Simulation summary

Formula & Space group & System & Method & Remark & Result & experiment \\
\hline
antimony telluride & - & Te-site As (6-fold site) in a sheet, doped with 8.33% arsenic, biaxially strained in-plane by -2% & HSE03 & doubtful & total spin moment m_s of the cell 0.500 Bohr magnetons; maximum local spin moment 0.078 Bohr magnetons & - \\
Mg2TiSnO6 & R3 & - & PBEsol+U & - & hole effective mass (harmonic mean over directions) 1.772 m_0 & - \\
barium antimonate & No. 162 & - & HSE06@PBE & - & calculated largest energy gap near the Fermi level 4.735 eV; calculated gap between the highest occupied and lowest unoccupied levels 4.735 eV & - \\
rutile iridium oxide & - & O-site N, 1 out of 16 & DFT (PBEsol) & - & lattice parameter a 4.482 Å; unit-cell edge length c 3.153 Å; doped-site bond distance d_avg, averaged over the 3 nearest neighbours 1.916 Å; volume change per atom 0.021 % & - \\
SnSSe & No. 8 & - & vdW-DF-C09 & - & calculated band gap 0.52 eV & SnSSe (alloy, P-3m1): band gap = 1.59 eV (nanostructure, diffuse reflectance) \\
platinum nickel silicide (PtNiSi2) & No. 6 & neutral Ni-site vacancy (site 2 of 3), vs. pure elements, 24 atoms/cell & r2SCAN meta-GGA & - & energy of formation 1.74 eV & - \\
B3AlP4 & No. 115 & neutral P-site vacancy (next to 2 B), calculated in a cell of 32 atoms & RPBE & - & calculated largest energy gap near the Fermi level 0.619 eV; calculated gap between the highest occupied and lowest unoccupied levels 0.000 eV & - \\
titanium orthosilicate & No. 65 & - & DFT (PBEsol) & doubtful & mean electronic dielectric constant ε_∞ 5.715; isotropically averaged refractive index n(λ → ∞) 2.391 & - \\
ordered MoSe1.5Te0.5 & No. 156 & Se-site Br (site 1 of 3), -3% (0001) epitaxial strain, dopant fraction 1/12 & r2SCAN meta-GGA & - & calculated largest energy gap near the Fermi level 0.478 eV; calculated gap between the highest occupied and lowest unoccupied levels 0.000 eV & MoSe1.5Te0.5 (alloy, P63/mmc): optical gap = 1.42 eV (1 layer, photoluminescence peak) \\
tetragonal tungsten disilicide & No. 139 & W-site Nb, 1 out of 9 & DFT (PBE) & doubtful: it includes the strain energy of another functional's geometry & energy of substitution -0.57 eV & - \\
ordered Hf0.75Ti0.25C(110) surface & No. 123 & t_film = 6.8 Å & DFT (PBEsol) & - & electronic density of states near the Fermi level (within about 0.2 eV) 0.189 states/eV per atom & - \\
strontium gallium vanadium oxide (Sr2GaVO6) & No. 225 & neutral vanadium-site vacancy, calculated in a cell of 40 atoms & DFT-LDA & doubtful: the moment doesn't fit the electron count, so bands are partly filled on this k-mesh & calculated largest energy gap near the Fermi level 1.224 eV; calculated gap between the highest occupied and lowest unoccupied levels 0.000 eV & - \\
platinum disulfide & No. 164 & ultrathin sheet, 3 ML & optB88-vdW & - & hole effective mass (harmonic mean over directions) 1.048 m_0 & - \\
ordered TiGa0.5Al0.5(110) surface & No. 47 & t_film = 9.3 Å & MACE-MPA-0 (machine-learned potential) & - & surface formation energy 1.53 J/m2 & - \\
ordered Al0.5Ga0.5As & No. 123 & - & DFT-LDA & - & electronic density of states near the Fermi level (within about 0.4 eV) 0.438 states/eV per atom & - \\
ThCN & No. 12 & Th-site Ba, 1 out of 8 & AM05 & doubtful: the moment doesn't fit the electron count, so bands are partly filled on this k-mesh & total spin moment m_s of the cell 1.529 Bohr magnetons; maximum local spin moment 0.136 Bohr magnetons & - \\